According to CHGNet 0.3.0 (machine-learned potential), NaNbO3 (Pnma) has a structural energy difference relative to the Pm-3m form of -17.62 meV per atom.
At the PET-OMat-S (machine-learned potential) level, AlYO3 (P3m1, no. 156) (+1% biaxial strain in the (0001) plane) shows a cell volume per atom of 13 Å³/atom. In experiments on unstrained AlYO3 (P63/mmc), the volume is 12.34 Å³/atom (diffraction).
According to rev-vdW-DF2, CuBiNCl (R3m, no. 160) has a directionally averaged hole effective mass (harmonic mean) of 0.843 mₑ.
According to DFT (PBEsol), Li8GeO6 (R-3, no. 148) (+1.6% biaxial strain in the (0001) plane) has a calculated E_g of 4.1 eV.
According to WC, WTeO6 (P4/mmm, no. 123) (remark: doubtful) has a N(E) within ~0.2 eV of E_F of 0.093 states/eV per atom.
According to BLYP, ordered BaZrSe1.5Te1.5 (P-6m2, no. 187) has a formation energy from the elements of -1.4 eV/atom.
At the PET-OMat-S (machine-learned potential) level, NbNi3 (Pm-3m, no. 221) (at 7.5 GPa) shows a polycrystalline shear modulus in the Voigt-Reuss-Hill approximation of 59.53 GPa, an E_Hill of 164.4 GPa, an elastic stiffness coefficient c11 of 292.1 GPa, an elastic stiffness coefficient c12 of 197.6 GPa, an elastic stiffness coefficient c44 of 69.51 GPa and a Voigt-Reuss-Hill Poisson ratio ν_VRH of 0.380.
At the DFT (PBEsol) level, Nb3Co3Ge2Si (P-62m, no. 189) (-3% biaxial strain in the (10-10) plane) shows a N(E) within ~0.2 eV of E_F of 0.839 states/eV per atom, a near-E_F spin polarization of -11.46 %, a largest atomic spin magnetic moment of 0.191 μB, an energy relative to the unstrained structure of 28.98 meV per atom and an average in-plane normal stress (+ tensile, − compressive) of -11.16 GPa.
At the PBE+U level, Hf2GeNbO8 (Pmm2) (on the lattice of Hf2ZrNbO8) (remark: doubtful) shows a N(E) within ~0.4 eV of E_F of 0.202 states/eV per atom.
According to DFT (PBE), HfWCSi (R3m, no. 160) has a calculated E_g of 0.0 eV.
At the DFT (PBE) level, KBiTi2O6 (P4/mmm, no. 123) shows a density of 6.008 g/cc, an average nearest-neighbor distance of 2.113 angstrom, a length of lattice vector a of 3.941 angstrom, a c of 7.825 angstrom and a Bi-site bond length averaged over the 12 nearest neighbours of 2.704 angstrom. When K0.5Bi0.5TiO3 (alloy, tetragonal, P4mm) is measured, the density is 5.77 g/cm³ (ceramic, 298 K, X-ray density, powder XRD Rietveld).
At the PET-OMat-S (machine-learned potential) level, Ni3AgCu2Ge2 (Pmm2, no. 25) shows a polycrystalline shear modulus in the Voigt-Reuss-Hill approximation of 28.49 GPa and an E_Hill of 79.73 GPa.
At the DFT (PBE) level, Cd2ZnO3 (Imm2, no. 44) shows a cell volume per atom of 15 Å³/atom.
At the SevenNet-0 (machine-learned potential) level, beta-quartz GeO2 shows a cell volume per atom of 17 Å³/atom. Experimentally, GeO2 (P42/mnm) has a volume of 9.20 Å³/atom (diffraction).
According to r2SCAN+D3(BJ), TiSn3Se8 (P2/m) (+1.5% biaxial strain in the (100) plane) has a calculated E_g of 0.0 eV.
At the DFT (PBEsol) level, Pb3HfZrSnO9 (P3m1, no. 156) shows a density of 9.038 g/cc, an average nearest-neighbor distance of 2.116 angstrom, a length of lattice vector a of 5.817 angstrom, a c of 7.234 angstrom and a Sn-site bond length averaged over the 6 nearest neighbours of 2.068 angstrom.